DFT results

orthorhombic ordered Mg<sub>0.5</sub>Zn<sub>0.5</sub>F<sub>2</sub> [Cmmm], -0.75% biaxial strain in the (001) plane / HSE06@PBE / calculated minimum vertical band gap 7.819 eV
gallium mononitride, -0.75% biaxial strain in the (0001) plane / vdW-DF2 (remark: without LO-TO splitting) / highest optical phonon frequency at Γ 620 cm-1; vs measured: unstrained GaN (P63mc): highest zone-centre phonon 692 cm⁻¹ (300 K, inelastic x-ray scattering)
ZrO2 [P42/nmc] / PBEsol / conduction-band effective mass 0.76 mₑ
tetragonal HfO<sub>6</sub>SnSr<sub>2</sub> [P4/mmm] / r2SCAN / hole effective mass (harmonic mean over directions) 1.408 mₑ
rhombohedral As<sub>2</sub>BIn [R3m] / LDA / volume per atom 20 Å3/atom
CaCNSb [R3m], at 1 GPa / PBEsol (remark: doubtful: the gap is so narrow that the bands may be crossed or inverted) / calculated E<sub>g</sub> 0.1 eV
AlC<sub>2</sub>Zr<sub>3</sub> MAX phase / PBE / average DOS within approximately ±0.4 eV of the Fermi level 0.296 states/eV per atom
cubic ordered Si<sub>0.125</sub>Ge<sub>0.875</sub> [P-43m], +2% biaxial strain in the (110) plane, other dimensions held / r2SCAN / lowest zone-center optical phonon frequency (negative if imaginary) 86.10 cm-1
BaSr2Ti3O9 [Cmmm] / rigid-ion Morse (force field) / Hill shear modulus 92.17 GPa / Hill Young's modulus E<sub>H</sub> 233.4 GPa
BCInO, 2D form / HSE03 / calculated minimum vertical band gap 1.782 eV
hexagonal germanium antimonide [P6<sub>3</sub>/mmc] / PW91 (remark: doubtful: it includes the strain energy of another functional's geometry) / energy relative to the rock-salt phase 31.72 meV per atom
ReS4Sn [P-6m2] / LDA / E<sub>f</sub> -0.3 eV per atom